Calculated properties

r²SCAN run on LuV18Te23Se10S3 in Pm finished: D_calc = 5.98 g/cm3, energy relative to competing phases = 112 meV atom⁻¹, cohesive energy = 3.85 eV atom⁻¹, DOS at the Fermi level = 0.37 per eV per atom
HSE06 run on wurtzite GaSb finished: computed energy gap = 0.74 eV [experiment: GaSb (P63mc): band gap 0.84 eV (nanostructure, monochromated valence EELS onset)]
r²SCAN run on Cu3KS2 in C2/m, monoclinic finished: E_f = -0.57 eV atom⁻¹
r²SCAN run on BiCa3CsO16Ta2Ti3 in P-1, triclinic finished: bulk modulus = 106 GPa
r²SCAN+rVV10 run on KTe3W3 in P63/m, hexagonal finished: volume per atom = 26.6 Å3/atom
r²SCAN run on TlPbRu2O7 in Imma, neutral O vacancy, O-rich finished: formation enthalpy = -0.10 eV
r²SCAN+U run on Ca4O9V2 in P21/c, monoclinic finished: E_f = -3.01 eV atom⁻¹
HSEsol run on B2SSe in R3m, rhombohedral finished: computed energy gap = 3.06 eV
the study of a defect in DD-RSH-CAM (with r²SCAN's lattice and size correction) run on C3N6Y2 in C2/m, monoclinic, interstitial H finished: donor ionisation energy EC − ED calculated with DD-RSH-CAM = 1.38 eV, defect acceptor ionization energy EA − EV from DD-RSH-CAM = 3.15 eV, depth of the deepest CTL from the closest band edge (DD-RSH-CAM functional) = 1.38 eV, DD-RSH-CAM formation energy of H_i⁺ at the VBM referenced to H2 gas = -1.50 eV
r²SCAN run on HfRu2Zr (110) surface in Fm-3m, cubic finished: specific surface energy = 2.39 J m⁻²
r²SCAN+rVV10 run on O3RaTi (211) surface in Pm-3m, cubic finished: ionization potential (IP) = 5.86 eV
the study of doping limits (r²SCAN, against HSE06's band edges) run on zinc-blende GeSi in F-43m finished: E_pin(p-type) − E_VBM = -1.50 eV, n-type doping limit below the conduction band minimum = -0.68 eV
r²SCAN run on GaGd in Cmcm, orthorhombic finished: D_calc = 7.71 g/cm3, energy relative to competing phases = -37 meV atom⁻¹, cohesive energy = 4.14 eV atom⁻¹, DOS at the Fermi level = 0.65 per eV per atom
r²SCAN+rVV10 run on AsF10KNaSb in P1, triclinic finished: depth of the hole polaron level = 3.91 eV, energy gain upon hole self-trapping = 2.16 eV
r²SCAN+rVV10 run on SeSn2Te (001) surface in Pmc21, orthorhombic finished: specific surface energy = 0.27 J m⁻²
PBEsol run on Cu6F24LiTl8Y in Pm-3, cubic finished: bulk modulus = 56 GPa
r²SCAN run on Cr2Mo3O12 in Pbcn, orthorhombic finished: bulk modulus = 60 GPa [experiment: Cr2Mo3O12 (monoclinic P2_1/a (alpha), P21/c): bulk modulus 28.7 GPa (high-pressure synchrotron powder XRD)]
a calculation of effective masses (r²SCAN on HSE06's structure, without spin-orbit coupling) run on BeN2Si in P41212, tetragonal finished: energy separation between the highest and second-highest valence bands at the VBM k-point = 0.44 eV
r²SCAN run on NiPtSi2 (010) surface in Pmc21, orthorhombic, without spin polarization finished: specific surface energy = 1.75 J m⁻²
r²SCAN+rVV10 run on As12Hg4Mg8PbSr5 in C2/m, monoclinic finished: ionisation energy of a hydrogen-like donor = 7.8 meV, hydrogenic donor radius = 34.2 angstrom, static dielectric constant for point-charge screening = 26.6
r²SCAN run on O2Ti in C2/m, monoclinic finished: computed energy gap = 3.33 eV [experiment: O2Ti (phase not stated): band gap 3.05 eV (above 800 K)]
r²SCAN run on AuS2Ta14 in I4/mmm, tetragonal finished: volume per atom = 18.2 Å3/atom
r²SCAN+rVV10 run on Li3Se4Ta (310) surface in P-43m, cubic (remark: perhaps lowered by a distortion) finished: specific surface energy = 0.33 J m⁻²
r²SCAN run on BHf2N in R-3m, rhombohedral finished: bulk modulus = 234 GPa